[PET-OMat-S (machine-learned potential)] Sr₂Ag₂PAs [P-6m2] (remark: without LO-TO splitting): highest-frequency Γ mode without LO–TO splitting = 203 cm⁻¹
[PBEsol+DMFT] Nb4CN3 [P2/m]: maximum dynamically screened moment of a d shell in the paramagnetic state = 0.058 μB, largest instantaneous d-shell magnetic moment = 1.607 μB, quasiparticle mass enhancement = 1.075
[r2SCAN] SrVP₂O₈ [C2/m]: formation energy = -2.76 eV atom⁻¹
[PBEsol] defect chalcopyrite CdIn₂Te₄: V/N = 34.5 Å^3/atom; vs experimental value: volume 34.10 Å³/atom (diffraction)